r2SCAN0 gives MgIn2S4 in Imma a cell parameter a of 7.624 Å, a length of lattice vector b of 7.535 Å and a unit-cell edge length c of 10.667 Å.

RPBE predicts that Cu₄O₃ in I4₁/amd, #141 has a cell parameter a of 6.015 Å and a unit-cell edge length c of 9.934 Å. In experiments on Cu4O3 (I41/amd), a = 5.84, c = 9.93 Å (paramelaconite, tetragonal).

HSE06 hybrid DFT predicts that uvarovite (Ca₃Cr₂O₁₂Si₃) has a cell parameter a of 12.002 Å. Experimentally, it has a = 11.999 Å (garnet, 299 K, X-ray diffraction).

SCAN predicts that monoclinic cupric oxide has a cell parameter a of 4.076 Å, a length of lattice vector b of 4.091 Å, a unit-cell edge length c of 5.132 Å and a beta of 90.66 °. In experiments on it, a = 4.695, b = 3.418, c = 5.133 Å (monoclinic (tenorite), 300 K, powder X-ray diffraction, on the paper's own axes).

rev-vdW-DF2 gives PbPt in P6₃/mmc, #194 a cell parameter a of 4.349 Å and a unit-cell edge length c of 5.532 Å. Experimentally, it has a = 4.26, c = 5.47 Å (powder X-ray diffraction).

r2SCAN meta-GGA gives K2AgVS4 in Fddd a cell parameter a of 5.798 Å, a length of lattice vector b of 13.025 Å and a unit-cell edge length c of 22.303 Å. Measurements on it find a = 5.807, b = 12.939, c = 22.296 Å (diffraction, on the paper's own axes).

r2SCAN0 gives Ga₂S₅Sn₂ in Pna2₁, #33 a cell parameter a of 12.517 Å, a length of lattice vector b of 6.309 Å and a unit-cell edge length c of 10.989 Å. Measurements on it find a = 12.41, b = 6.22, c = 10.88 Å (diffraction, on the paper's own axes).

r2SCAN+rVV10 predicts that ErVO₄ (erbium orthovanadate) in I4₁/amd, #141 has a cell parameter a of 7.035 Å and a unit-cell edge length c of 6.221 Å. In the lab, it shows a = 7.101, c = 6.274 Å (X-ray powder diffraction).

DFT-LDA predicts that Heusler Ni2NbGa in Fm-3m has a cell parameter a of 5.856 Å. In the lab, it shows a = 5.958 Å (Cu2MnAl type).

MS2 gives Na2Zn3(SeO3)4 in C2/c a cell parameter a of 12.321 Å, a length of lattice vector b of 6.687 Å, a unit-cell edge length c of 14.561 Å and a beta of 89.77 °.

r2SCAN+rVV10 gives B11 AgZr a cell parameter a of 3.466 Å and a unit-cell edge length c of 6.578 Å. As measured, it has a = 3.471, c = 6.603 Å (B11).

r2SCAN0 predicts that Fe₂GeO₄ (iron orthogermanate) in Fd3̄m, #227 has a cell parameter a of 8.375 Å. When it is measured, a = 8.405 Å (8 K, synchrotron X-ray powder diffraction).